Computed values

Within PBEsol, the (010) surface of PtPdGe2 [Pmn21] (11.4 Å film) is found to have a work function φ of 4.70 eV.
Experimentally, NbC (Fm-3m) has a work function of 3.8 eV. A (0001) slab of niobium carbide [P63/mmc] (4.4-Å-thick slab) was studied in PBE, where its work function φ equals 3.51 eV.
In the lab, HfC (Fm-3m) shows a work function of 4.63 eV. Within vdW-DF2, the (001) surface of rock-salt HfC [Fm-3m] (4.6 Å film) (remark: doubtful) is found to have a work function φ of 3.00 eV.
The (010) surface of NiAgCu2 [P21/m] (5.3 Å film) was studied in PBE, where its work function φ equals 4.02 eV.
Within PBEsol, a 2D sheet of Hf6Ta2TeSSe14 is found to have a work function φ of 5.09 eV.
A 2D sheet of BaZrTe6 [Amm2] (number of layers: 1) was studied in PBE+D3(BJ) (remark: doubtful), where its work function φ equals 4.38 eV.
Within PBEsol, a neutral Se vacancy in a sheet of NbSSe (36-atom cell) (remark: doubtful) is found to have a work function φ of 5.68 eV.
In the lab, GaSb (F-43m) shows a work function of 4.76 eV (single crystal, (110) face, p-type). Within PBE, the (110) surface of GaSb [P4/mmm] (5.8 Å film) is found to have a work function φ of 4.76 eV.
A S-for-As substitution (S_{As}) (6-fold site) in a sheet of arsenic telluride (1 out of 12) was studied in PBE+rVV10L, where its work function φ equals 4.15 eV.
A (101) slab of Zr2Al [I4/mcm] (4.2-Å-thick slab) was studied in LDA, where its work function φ equals 4.12 eV.
The (100) surface of MgZn [Pmmn] (9.3 Å film) was studied in PBEsol, where its work function φ equals 2.83 eV.
A (11-20) slab of Cs2GeCS [P-6m2] (3.6-Å-thick slab) was studied in PBEsol (remark: doubtful: the cells may differ in a second way, such as a distortion that only some of them made, so their differences needn't come from the stated change), where its work function φ equals 3.63 eV.
A (11-20) slab of Ti2Sn [P63/mmc] (7.0-Å-thick slab) was studied in PBEsol, where its work function φ equals 4.34 eV.
A (11-20) slab of Mg2Sb3 [P-3m1] (4.8-Å-thick slab) was studied in PBE+D3(BJ), where its work function φ equals 4.48 eV.
A (001) slab of α-Sr2VO4 (18.8-Å-thick slab) was studied in PBEsol, where its work function φ equals 1.86 eV.
A 2D sheet of HfSTe [P3m1] (N = 5 layers) was studied in PBE+D3(BJ) (remark: doubtful), where its work function φ equals 4.81 eV.
A slab cut parallel to the (10-10) plane of Sc2In (~9 Å thick, outermost Sc replaced by La) was studied in PBEsol, where its work function φ equals 2.78 eV.
A (101) slab of tetrataenite (NiFe) (12.3-Å-thick slab) was studied in revPBE, where its work function φ equals 4.74 eV.
Within PBE, the (010) surface of Hf2TaNbC4 [C2/m] (8.1 Å film) is found to have a work function φ of 3.67 eV.
The (100) surface of WTiO4 [Pmma] (3.9 Å film) was studied in WC, where its work function φ equals 4.41 eV.
In experiments on Pt (Fm-3m), the work function is 5.64 eV (polycrystal, photoelectric effect). The (11-20) surface of hcp Pt [P63/mmc] (9.7 Å film) was studied in PBE, where its work function φ equals 5.24 eV.
A neutral Tl vacancy (V_{Tl}) in a sheet of thallium(I) oxide (36-atom supercell) was studied in LDA, where its work function φ equals 4.89 eV.
Within PW91, the (110) surface of TiZrC2 [P4/mmm] (20.5 Å film) is found to have a work function φ of 3.88 eV.
A (110) slab of cubic SbNa3 (8.0-Å-thick slab) was studied in PBE, where its work function φ equals 3.59 eV.